DFT results

formula; space group; system; theory; remark; result; measured
hawleyite (cadmium(II) sulfide); -; -; DD-PBE0; -; theoretical smallest direct gap 2.107 eV; band gap 2.42 eV (sphalerite, 298 K)
As2CdP2Sn2Zn; #5; ε = +3% along [001], all other strain components zero; PET-MAD-S 1.6 (machine-learned potential); -; lowest optical phonon at the zone centre (negative if imaginary) 66.66 cm⁻¹; -
SrTiNb2O8; C2/m; -; HSE; -; volume 16 Å³/atom; -
Au6GaNb; #123; -; MACE-MPA-0 (machine-learned potential); without LO-TO splitting; highest zone-center phonon 137 cm-1; -
Co3HfIn3Zn3Zr2; #44; -; PET-OMat-S (machine-learned potential); -; "shear modulus (Hill average) 39.28 GPa; Young's modulus (Hill average) 106.3 GPa; highest zone-centre vibration of the computed cell 221.1 cm⁻¹; energy of mixing from ZrCoZnIn and HfCoZnIn in the F-43m structure -0.202 meV/atom; Poisson's ratio (Hill average) 0.353; longitudinal speed of sound in a polycrystal 4.372 km/s"; -
Ga3Mg2Ru; #166; -3% (0001) biaxial strain, out-of-plane dimension fixed; GGA-PBEsol; without LO-TO splitting; highest zone-center phonon 353 cm-1; -
AgMnO2; C2/m; -2% biaxial strain in the (100) plane; mBEEF; not the ground state; largest spin moment on one atom 3.721 μB; -
tetragonal strontium hafnate; #140; (110) in-plane biaxial strain of -0.75%; GGA-PBEsol; -; "lowest optical phonon at the zone centre (negative if imaginary) -90.17 cm⁻¹; mean electronic relative permittivity 4.486; long-wavelength refractive index (mean over directions) 2.118"; -
Cu3Ir; #139; -; r²SCAN; without LO-TO splitting; highest zone-center phonon 241 cm-1; -
InNiRuZr; #216; -; r2SCAN+rVV10; -; theoretical band gap 0.0 eV; -
1T-tin(IV) selenide; -; +1.5% uniaxial strain parallel to [11-20]; r2SCAN+D3(BJ); -; "lattice constant a 3.829 Å; lattice constant c 6.195 Å; density 5.787 g/cm³; mean distance to the nearest neighbour 2.703 Å; shortest distance from Sn to its first shell of neighbours 2.703 Å; longest distance from Sn to its first shell of neighbours 2.725 Å"; "unstrained SnSe2 (P-3m1): a = 3.811, c = 6.137 Å (powder X-ray diffraction); unstrained SnSe2 (trigonal, P-3m1): density 6.01 g/cm³"
Al2Au2Se3Te; #5; -; SCAN; doubtful: it includes the strain energy of another functional's geometry; formation energy -0.5 eV/atom; -
Ag2CdGeS2Te2; #42; -; r²SCAN; -; volume 27 Å³/atom; -
Au3La2Sb; #25; -; GGA-PBEsol; -; "density of states within about 0.2 eV of the Fermi level 0.553 states/eV per atom; Drude plasma energy (mean over directions) 3.505 eV; resistivity times mean free path, ρλ (mean over directions) 18.57 10⁻¹⁶ Ω m²"; -
Ge3Si4Sn; #160; -; HSE; -; theoretical smallest direct gap 0.416 eV; -
alpha-diplatinum silicide; -; +1% uniaxial strain parallel to [001]; GGA-PBEsol; -; "lowest optical phonon at the zone centre (negative if imaginary) 131.0 cm⁻¹; resistivity from phonons at 300 K (in the basal plane) 4.705 μΩ cm; resistivity from phonons at 300 K (along c) 3.386 μΩ cm; electron-phonon coupling constant λ 0.251; electrons' mean free path at 300 K 35.20 nm"; Pt2Si (I4/mmm): resistivity 35.2 μΩ cm (film, 295 K, four-point probe)